DFT results

Task: estimate the GGA-PBEsol result for Ca3PSb (Pmmn).
Answer: aggregate compressional wave velocity V<sub>P</sub> 5.030 km s⁻¹, polycrystalline transverse sound velocity 2.933 km s⁻¹ and Debye temperature (elastic) 318.2 K

Q: What does GGA-PBEsol give for FeB<sub>2</sub> (P6/mmm)?
A: The aggregate compressional wave velocity V<sub>P</sub> is 9.086 km s⁻¹, the polycrystalline transverse sound velocity is 4.854 km s⁻¹ and the Debye temperature (elastic) is 839.5 K.

Q: What does PET-OMat-S (machine-learned potential) give for AlRh<sub>7</sub> (Fm-3m)?
A: The aggregate compressional wave velocity V<sub>P</sub> is 5.931 km s⁻¹, the polycrystalline transverse sound velocity is 3.319 km s⁻¹ and the Debye temperature (elastic) is 456.8 K.

Task: estimate the HSE result for WRuCoAl (Pmmm).
Answer: aggregate compressional wave velocity V<sub>P</sub> 6.060 km s⁻¹, polycrystalline transverse sound velocity 3.414 km s⁻¹ and Debye temperature (elastic) 473.6 K

Task: estimate the SevenNet-0 (machine-learned potential) result for PbTi<sub>3</sub>O (Pm-3m).
Answer: aggregate compressional wave velocity V<sub>P</sub> 5.563 km s⁻¹, polycrystalline transverse sound velocity 2.421 km s⁻¹ and Debye temperature (elastic) 329.2 K

Q: What does GGA-PBEsol give for ScSrS<sub>2</sub> (Imma) (ordered, space group C2/m)?
A: The aggregate compressional wave velocity V<sub>P</sub> is 6.029 km s⁻¹, the polycrystalline transverse sound velocity is 3.537 km s⁻¹ and the Debye temperature (elastic) is 421.4 K.

Q: What does PET-OMat-S (machine-learned potential) give for SnFe<sub>2</sub>Zr (Fm-3m)?
A: The aggregate compressional wave velocity V<sub>P</sub> is 5.628 km s⁻¹, the polycrystalline transverse sound velocity is 3.318 km s⁻¹ and the Debye temperature (elastic) is 442.0 K.

Q: What does GGA-PBEsol give for ZnIr<sub>7</sub> (Fm-3m)?
A: The aggregate compressional wave velocity V<sub>P</sub> is 5.312 km s⁻¹, the polycrystalline transverse sound velocity is 2.933 km s⁻¹ and the Debye temperature (elastic) is 403.8 K.

Q: What does SevenNet-0 (machine-learned potential) give for half-Heusler SnNiTi (F-43m)?
A: The aggregate compressional wave velocity V<sub>P</sub> is 4.885 km s⁻¹, the polycrystalline transverse sound velocity is 2.216 km s⁻¹ and the Debye temperature (elastic) is 286.3 K.
Measurements on it find a Debye temperature of 417 K (calorimetric, low-temperature specific heat).

Q: What does SevenNet-0 (machine-learned potential) give for Sn<sub>6</sub>SiO<sub>8</sub> (F-43m)?
A: The aggregate compressional wave velocity V<sub>P</sub> is 2.886 km s⁻¹, the polycrystalline transverse sound velocity is 1.591 km s⁻¹ and the Debye temperature (elastic) is 198.2 K.

Q: What does PET-MAD-S 1.6 (machine-learned potential) give for ZnPdSc<sub>2</sub> (Fm-3m)?
A: The aggregate compressional wave velocity V<sub>P</sub> is 4.849 km s⁻¹, the polycrystalline transverse sound velocity is 2.546 km s⁻¹ and the Debye temperature (elastic) is 323.1 K.

Task: estimate the GGA-PBEsol result for Ni<sub>7</sub>PtCoFe<sub>3</sub> (Pmmm).
Answer: aggregate compressional wave velocity V<sub>P</sub> 6.026 km s⁻¹, polycrystalline transverse sound velocity 3.296 km s⁻¹ and Debye temperature (elastic) 491.0 K

Q: What does B3LYP give for LiLuNiSi (F-43m)?
A: The aggregate compressional wave velocity V<sub>P</sub> is 4.635 km s⁻¹, the polycrystalline transverse sound velocity is 2.516 km s⁻¹ and the Debye temperature (elastic) is 341.0 K.

Q: What does r²SCAN give for CrMnB<sub>8</sub> (P2/m)?
A: The aggregate compressional wave velocity V<sub>P</sub> is 12.05 km s⁻¹, the polycrystalline transverse sound velocity is 7.835 km s⁻¹ and the Debye temperature (elastic) is 1322 K.

Task: estimate the r²SCAN result for ZnTiH6 (Fm-3m) (remark: doubtful: the cell is unstable against strain in DFT).
Answer: aggregate compressional wave velocity V<sub>P</sub> 6.290 km s⁻¹, polycrystalline transverse sound velocity 3.287 km s⁻¹ and Debye temperature (elastic) 489.6 K

Q: What does PET-OMAD-S (machine-learned potential) give for BiZr (P2<sub>1</sub>3)?
A: The aggregate compressional wave velocity V<sub>P</sub> is 3.757 km s⁻¹, the polycrystalline transverse sound velocity is 2.000 km s⁻¹ and the Debye temperature (elastic) is 231.4 K.

Q: What does GGA-PBEsol give for GaNiPd<sub>2</sub> (P4/mmm)?
A: The aggregate compressional wave velocity V<sub>P</sub> is 5.026 km s⁻¹, the polycrystalline transverse sound velocity is 2.368 km s⁻¹ and the Debye temperature (elastic) is 334.9 K.

Q: What does MACE-MPA-0 (machine-learned potential) give for MoAu3Te4 (P-43m)?
A: The aggregate compressional wave velocity V<sub>P</sub> is 1.961 km s⁻¹, the polycrystalline transverse sound velocity is 0.980 km s⁻¹ and the Debye temperature (elastic) is 104.3 K.

Task: estimate the r²SCAN result for AlFeGe (I4mm).
Answer: aggregate compressional wave velocity V<sub>P</sub> 6.428 km s⁻¹, polycrystalline transverse sound velocity 3.694 km s⁻¹ and Debye temperature (elastic) 520.1 K

Task: estimate the GGA-PBEsol result for CoMn<sub>15</sub> (Cmmm) (remark: doubtful).
Answer: aggregate compressional wave velocity V<sub>P</sub> 5.119 km s⁻¹, polycrystalline transverse sound velocity 3.035 km s⁻¹ and Debye temperature (elastic) 456.5 K

Task: estimate the SevenNet-l3i5 (machine-learned potential) result for YPtAu4 (F-43m).
Answer: aggregate compressional wave velocity V<sub>P</sub> 3.379 km s⁻¹, polycrystalline transverse sound velocity 1.319 km s⁻¹ and Debye temperature (elastic) 164.8 K

Q: What does MACE-MPA-0 (machine-learned potential) give for Mn<sub>3</sub>MoSe<sub>4</sub> (P-43m)?
A: The aggregate compressional wave velocity V<sub>P</sub> is 2.301 km s⁻¹, the polycrystalline transverse sound velocity is 1.148 km s⁻¹ and the Debye temperature (elastic) is 135.1 K.

Q: What does r²SCAN give for CdNi<sub>7</sub> (Fm-3m) (remark: doubtful)?
A: The aggregate compressional wave velocity V<sub>P</sub> is 5.635 km s⁻¹, the polycrystalline transverse sound velocity is 2.974 km s⁻¹ and the Debye temperature (elastic) is 437.3 K.

Task: estimate the PET-OMat-S (machine-learned potential) result for MoTa (Fd-3m).
Answer: aggregate compressional wave velocity V<sub>P</sub> 4.745 km s⁻¹, polycrystalline transverse sound velocity 2.155 km s⁻¹ and Debye temperature (elastic) 281.9 K

Q: What does r²SCAN give for Pt<sub>2</sub>Ta (Fd-3m) (remark: doubtful)?
A: The aggregate compressional wave velocity V<sub>P</sub> is 4.805 km s⁻¹, the polycrystalline transverse sound velocity is 2.556 km s⁻¹ and the Debye temperature (elastic) is 334.5 K.

Task: estimate the PET-OMat-S (machine-learned potential) result for Hf4GaS8 (F-43m).
Answer: aggregate compressional wave velocity V<sub>P</sub> 3.385 km s⁻¹, polycrystalline transverse sound velocity 1.888 km s⁻¹ and Debye temperature (elastic) 223.4 K

Q: What does PET-OMat-S (machine-learned potential) give for Ti5Ni3 (Im-3m)?
A: The aggregate compressional wave velocity V<sub>P</sub> is 5.366 km s⁻¹, the polycrystalline transverse sound velocity is 2.243 km s⁻¹ and the Debye temperature (elastic) is 312.2 K.

Task: estimate the LDA+SOC result for PdTa (R-3m).
Answer: aggregate compressional wave velocity V<sub>P</sub> 4.640 km s⁻¹, polycrystalline transverse sound velocity 2.214 km s⁻¹ and Debye temperature (elastic) 296.7 K

Q: What does PET-OMat-S (machine-learned potential) give for Nb<sub>2</sub>Ta (Fd-3m)?
A: The aggregate compressional wave velocity V<sub>P</sub> is 4.585 km s⁻¹, the polycrystalline transverse sound velocity is 1.823 km s⁻¹ and the Debye temperature (elastic) is 230.9 K.

Task: estimate the GGA-PBEsol result for SnAuSc (P-6m2).
Answer: aggregate compressional wave velocity V<sub>P</sub> 4.048 km s⁻¹, polycrystalline transverse sound velocity 2.114 km s⁻¹ and Debye temperature (elastic) 258.8 K

Q: What does PET-OMAD-S (machine-learned potential) give for AuPbAs (P213)?
A: The aggregate compressional wave velocity V<sub>P</sub> is 2.865 km s⁻¹, the polycrystalline transverse sound velocity is 1.126 km s⁻¹ and the Debye temperature (elastic) is 133.0 K.

Task: estimate the GGA-PBEsol result for HfFe2Ge (Fm-3m).
Answer: aggregate compressional wave velocity V<sub>P</sub> 5.641 km s⁻¹, polycrystalline transverse sound velocity 3.135 km s⁻¹ and Debye temperature (elastic) 443.9 K